crystal, space group, system, measured, method, remark, theoretical energy band gap [eV]
InY₄Te₃, Cmmm, -, -, r2SCAN meta-GGA, -, 0.00
InBiO₄, Cmmm, -, -, HSE06 hybrid DFT, -, 0.94
cubic TiBaO₃, Pm3̄m, -, "band gap = 3.41 eV (thermal gap from high-temperature equilibrium conductivity (above 600 C), conductivity minimum vs PO2)", HSE06 hybrid DFT, -, 3.26
BaV3O8, P21/m, -, -, r2SCAN meta-GGA, -, 1.23
Be₈Si₇CAs₄P₁₂, P1, -, -, HSE06 hybrid DFT, -, 1.65
CaGa2P2, P63/mmc, -, -, G0W0 with spin-orbit coupling, -, 1.01
X2-Sc₂SiO₅, -, -, -, HSE06 hybrid DFT, -, 6.44
Ti₂₀Pt₃Ba₂₄GeO₇₂, P3m1, -, -, HSE06 hybrid DFT, -, 3.50
ThOS, P4/nmm, -, "band gap = 2.22 eV (single crystal, single-crystal optical absorption)", an optimally tuned hybrid with spin-orbit coupling, -, 2.29
stannite-type ZnCu₂GeS₄, -, -, "band gap = 2.25 eV (stannite, 300 K, direct)", HSE06+D3, -, 1.86
Ag2WS4, I-42m, -, -, HSE06 hybrid DFT, -, 2.11
BiAlCdTe, Pmn2₁, -, -, evGW0, -, 0.83
Zn2GeSe4, I-42m, -, -, HSE06 hybrid DFT, -, 2.54
PrAgOSe, P4/nmm, -, -, HSE06 hybrid DFT, 4f levels left out, 2.06
BaAgPb4, Cmcm, -, -, r2SCAN meta-GGA, -, 0.00
Ni₄SrO₈, R3̄m, -, -, HSE06 hybrid DFT, -, 1.58
Re₃Se₇Br₇, P31c, -, -, r²SCAN+rVV10, -, 1.52
BaZnC₂N₄, Pbca, -, -, HSE06 hybrid DFT, -, 5.05
Ba₄Sb₄Te₁₁, Pnnm, -, -, HSE06 hybrid DFT, -, 1.12
GdLi₃I₃Br₃, R3, -, -, HSE06 hybrid DFT, -, 3.90
wurtzite-derived MgGeN₂, -, -, "MgGeN2 (Pna21): band gap = 4.28 eV (film, optical transmittance)", r²SCAN+rVV10, -, 3.29
CoSi₃P₃, P2₁, -, "band gap = 1.46 eV (powder, diffuse reflectance)", evGW0, -, 1.66
Zn₃K₂Se₄, Ibam, -, "Zn3K2Se4 (P2/c): band gap = 3.0 eV (powder, diffuse reflectance)", HSE06 hybrid DFT, -, 3.09
CrSeCl, Pmmn, -, -, HSE06 hybrid DFT, -, 1.05
BiCe₂Te, P4/mmm, -, -, r²SCAN+rVV10, -, 0.00
BiAl₁₈In₁₇P₃₆, Pm, -, -, r²SCANh, -, 1.21
ZrHf₂N₄, Cmcm, -, -, HSE06 hybrid DFT, -, 0.75
SrGa₂Se₄O₁₂, P1̄, start: r²SCAN, -, GW (G0W0 from r²SCAN), -, 6.94
Be₂La₂GeO₇, P4̄2₁m, -, -, an optimally tuned hybrid with spin-orbit coupling, -, 6.92
CaF2, Fm-3m, -, band gap = 11.92 eV, HSE06 hybrid DFT, -, 9.54
Mo₈Y₇KF₄₈, P1̄, -, -, r²SCAN+U, -, 0.47
ilmenite SnZnO₃, -, -, "band gap = 3.7 eV (powder, optical absorption)", DD-r²SCANH with spin-orbit coupling, -, 4.42